HfTe4 in P21/m was studied in r²SCAN, where its density equals 6.44 g cm⁻³, its energy relative to competing phases equals 27 meV per atom and its energy of cohesion equals 3.67 eV/atom. Sr5Au2O8 in I4/mmm, #139 was studied in r²SCAN, where its E_form equals -2.20 eV/atom. Within the study of a defect (r2SCAN, against HSE06's band edges), Na at an interstitial site (Na_i) in Sr2Al6O11 in Pnnm, #58 is found to have a defect formation energy (DFE) with E_F at the center of the band gap, under defect-favoring growth conditions of -0.38 eV and a formation energy of the interstitial with the Fermi level at midgap, referenced to the pure element of -0.48 eV. Within HSE06+D3, Li2PbGeS4 in I-42m, #121 is found to have a cell volume per atom of 19.7 Å³/atom. CaSmAlO4 in I4mm, #107 was studied in r2SCAN+rVV10 (remark: 4f moments left out), where its magnetization M equals 0.00 μ_B/atom. The (001) surface of Zr2P3S in P4mm was studied in r²SCAN (remark: on the P side of (001), N next to Zr, H to P), where its r2SCAN NH3* dissociation barrier equals 1.47 eV, its r²SCAN barrier height E_b for dissociative chemisorption of gaseous NH3 equals 0.74 eV, its NH3 dissociated-state energy with the fragments next to each other (r2SCAN meta-GGA) equals 0.49 eV and its DFT-r2SCAN transition-state energy for bond cleavage in NH3 equals 0.742 eV. Within r²SCAN, the (10-11) Mo2AlGe3 surface in P3212, #153 is found to have a surface energy σ of 1.94 J/m2. Within G₀W₀@r2SCAN (with r2SCAN's spin-orbit coupling added), Ag2MgTe2 in P-3m1 is found to have a smallest direct bandgap in single-shot GW (G₀W₀) with spin–orbit effects of 1.38 eV and a theoretical energy of the minimum direct gap above E_g in G₀W₀ with SO coupling of 0.00 eV. CaRhSi3 in I4mm, #107 was studied in GGA-PBEsol, where its bulk modulus equals 112 GPa. BiAsTe3 in P21/m was studied in HSE06, where its theoretical band gap E_g equals 0.87 eV. La2Y2O in P4/mmm was studied in r²SCAN, where its cell volume per atom equals 26.9 Å³/atom. Within r²SCAN, the (211) Fe4CoSiB2 surface in I4/mcm, #140 is found to have a surface energy σ of 2.35 J/m2. Within r²SCAN, Mg5TeS4 in I4/mmm, #139 is found to have an E_form of -1.46 eV/atom. the (001) ZrVGe surface in P4/nmm, #129 was studied in r²SCAN, where its E_vac − E_F equals 2.77 eV. Within r²SCAN, the (11-23) Fe3CoGa surface in R-3m, #166 is found to have a surface energy σ of 2.30 J/m2. Within a hybrid's calculation of manganese's light (HSE06 ΔSCF on r2SCAN+U's structure, scaled to measurement), thallium zinc phosphate (TlZnPO4) in P21, #4 is found to have a Mn²⁺ emission energy of 1.813 eV.